r2SCAN+rVV10 gives FeIn2SiSe6 (space group P21212) a theoretical minimum direct band gap of 0.56 eV.
r2SCAN+U gives Ti₃Ru₂O₁₀ (space group P4₂/mnm) a theoretical minimum direct band gap of 0.46 eV.
HSE predicts that InAlTe₃ (space group Cc) has a theoretical minimum direct band gap of 1.81 eV.
HSE gives S (space group I4₁/acd) a theoretical minimum direct band gap of 2.05 eV.
r2SCAN+U gives Mn2MoTc2F15 (space group Cc) a theoretical minimum direct band gap of 1.69 eV.
HSE gives CaMnZnP₂ (space group P2/m) a theoretical minimum direct band gap of 1.56 eV.
r2SCAN+U gives Au₂ZrTiO₅ (space group R3̄m) a theoretical minimum direct band gap of 0.87 eV.
In experiments on SrZn2N2 (P-3m1), the band gap is 1.6 eV (powder). HSE gives SrZn₂N₂ (space group P3̄m1) a theoretical minimum direct band gap of 1.65 eV.
r2SCAN+U predicts that CaFeO2 (space group P21/m) has a theoretical minimum direct band gap of 2.46 eV.
HSE predicts that Cu₄MgO₅ (space group C2/c) has a theoretical minimum direct band gap of 3.38 eV.
r2SCAN+U predicts that NiPd₂F₆ (space group P2₁/c) has a theoretical minimum direct band gap of 1.72 eV.
HSE gives Li₂RhGeO₆ (space group Pnn2) a theoretical minimum direct band gap of 1.47 eV.
r2SCAN+U gives Li₉Fe₆V(PO₄)₈ (space group Pm) a theoretical minimum direct band gap of 1.23 eV.
r²SCAN predicts that Lu₂ZnO₄ (space group P6₃/mmc) has a theoretical minimum direct band gap of 1.81 eV.
r²SCAN gives Li₃ZnGaS₄ (space group P1) (ISPIN = 1) a theoretical minimum direct band gap of 3.68 eV.
HSE predicts that Cu₂FeAlTe₄ (space group P4̄m2) has a theoretical minimum direct band gap of 1.06 eV and a theoretical energy gap including spin-orbit interaction of 0.97 eV.
HSE predicts that Ag2TaXeF11 (space group P1) has a theoretical minimum direct band gap of 2.83 eV.
HSE predicts that CuRhS2 (space group P3m1) has a theoretical minimum direct band gap of 1.71 eV.
r2SCAN+rVV10 gives LaAl₃Te₆ (space group Cc) a theoretical minimum direct band gap of 1.56 eV.
r2SCAN+rVV10 gives La₂Mg₂Te₅ (space group Pmc2₁) a theoretical minimum direct band gap of 0.67 eV.
HSE gives CaLa₂As₂Te (space group P3m1) a theoretical minimum direct band gap of 1.36 eV.
HSE predicts that Tc₂ZnSi₃ (space group C2/c) has a theoretical minimum direct band gap of 0.90 eV.
HSE predicts that Ra₂LaMoO₆ (space group C2/m) has a theoretical minimum direct band gap of 1.15 eV, a mass per unit volume of 7.96 g/cc and a signed distance to the hull of all other phases (positive above) of -9 meV/atom.
HSE gives KMgCoFe₃O₈ (space group P3) a theoretical minimum direct band gap of 2.62 eV, a mass per unit volume of 4.00 g/cc and a signed distance to the hull of all other phases (positive above) of 86 meV/atom.